DFT results

CSi3 in P21/m, monoclinic; PBEsol; crystal density: 2.658 g/cm3; ⟨dNN⟩: 2.012 angstrom; unit-cell edge length a: 5.773 angstrom; unit cell dimension b: 3.521 angstrom; lattice constant c: 5.919 angstrom; β angle of the conventional unit cell: 90.84 °
NbAs in I41md, +1.2% biaxial strain in the (001) plane; CHGNet 0.3.0 (machine-learned potential); lowest optical phonon frequency at Γ (imaginary shown as negative): 74.18 cm⁻¹
rock salt FNa in Fm-3m, cubic, +2% uniaxial strain along [110]; PBE; crystal density: 2.667 g/cm3; ⟨dNN⟩: 2.339 angstrom; d_min(Na–first shell): 2.339 angstrom; distance from Na to its farthest first-shell neighbor: 2.364 angstrom; average lateral strain: -0.482 % [observed: unstrained FNa (villiaumite, Fm-3m): density 2.78 g/cm³]
BrF6K2Te in Fm-3m, cubic, at 3 GPa; r2SCAN; volume per atom: 21 Å³ per atom
GaIn3Se2Te2 in P3m1, trigonal, +0.5% biaxial strain in the (0001) plane; PET-OMAD-S+D3(BJ) (machine-learned potential); strain energy per atom: 0.374 meV/atom; direction-averaged in-plane stress σip (positive for tension): 0.389 GPa
ordered Ga0.75Al0.25N in Amm2, orthorhombic, at 1.5 GPa; GLLB-SC; calculated minimum vertical band gap: 3.758 eV [observed: Ga0.75Al0.25N (alloy, P63mc): band gap 3.95 eV (film, 106 nm, 300 K, spectroscopic ellipsometry)]
PbLaScO4 in I4mm, +3% uniaxial strain along [001], other dimensions held; PBEsol; ⟨dNN⟩: 2.140 angstrom; d_min(Pb–first shell): 2.149 angstrom; distance from Pb to its farthest first-shell neighbor: 2.149 angstrom
As4CdGeP2 in P-6m2, hexagonal; PBEsol; crystal density: 6.054 g/cm3; ⟨dNN⟩: 2.603 angstrom; unit-cell edge length a: 3.626 angstrom; lattice constant c: 13.17 angstrom; mean P-site bond distance (CN = 3): 2.515 angstrom
AlMoRu2 in Fm-3m, cubic, on the lattice of MoCo2Al; PET-OMat-S (machine-learned potential); incompressibility: 404 GPa
LuNiP in F-43m, cubic; PBEsol; directionally averaged hole effective mass (harmonic mean): 0.234 m0; G_VRH: 55.89 GPa; Hill-averaged Young's modulus: 146.9 GPa; C11: 224.2 GPa; C12: 85.80 GPa
Ba2O6TaTi in P4/mmm, tetragonal; PBE (remark: without LO-TO splitting); highest optical phonon frequency at Γ: 579 cm⁻¹
Cu3S4Ta in P-43m, cubic, on the lattice of Cu3TaSe4; PBE0; calculated bandgap: 3.8 eV [observed: unstrained Cu3S4Ta (sulvanite, P-43m): band gap 2.75 eV]
GeNi2ZnZr2 in Amm2, orthorhombic, +1% uniaxial strain along [010]; PBE; N(E) within ~0.4 eV of EF: 0.979 states/eV per atom; spin polarization around the Fermi energy: 8.49 %; highest spin magnetic moment among all atomic sites: 0.336 μ_B; strain energy per atom: 0.812 meV/atom; σ (uniaxial, tension positive): 1.722 GPa
K5NaS3 in P-62m, hexagonal; HSE06@PBE; calculated minimum vertical band gap: 2.342 eV
CuIr2Ni in P-6m2, hexagonal, on the lattice of Co2NiCu; PBE; ⟨dNN⟩: 2.494 angstrom; mean Ir-site bond distance (CN = 12): 2.509 angstrom
L21 AlCo2Fe; revTPSS; calculated bandgap: 0.0 eV
O6Sr2TiZr in I4/m, tetragonal, -1.5% uniaxial strain along [110]; rigid-ion Morse (force field); volume per atom: 13 Å³ per atom
Li in Im-3m; PBE; C44: 11.55 GPa; ν_VRH: 0.359 [observed: C44 10.8 GPa (single crystal), Poisson's ratio 0.36 (bcc)]
AsBInP in Pmm2, orthorhombic; r2SCAN+D3(BJ) (remark: doubtful); N(E) within ~0.2 eV of EF: 0.039 states/eV per atom
Ge2O8SiSn in P-1, triclinic, +1% biaxial strain in the (001) plane; BLYP; directionally averaged hole effective mass (harmonic mean): 1.520 m0; strain energy per atom: 1.802 meV/atom; direction-averaged in-plane stress σip (positive for tension): 3.089 GPa
GeHfO6Sr2 in Fm-3m, cubic, on the lattice of Sr2HfSnO6; revTPSS; average electron effective mass: 0.33 m0
S8VW3 in P-6m2, hexagonal; r2SCAN; N(E) within ~0.4 eV of EF: 0.101 states/eV per atom; spin polarization around the Fermi energy: -40.11 %; highest spin magnetic moment among all atomic sites: 0.972 μ_B
HfRuN2 in P-6m2; PET-OMat-S (machine-learned potential) (remark: without LO-TO splitting); highest optical phonon frequency at Γ: 494 cm⁻¹
Na2CaH2Cl2 in P4/mmm; r2SCAN+D3(BJ); directionally averaged hole effective mass (harmonic mean): 1.145 m0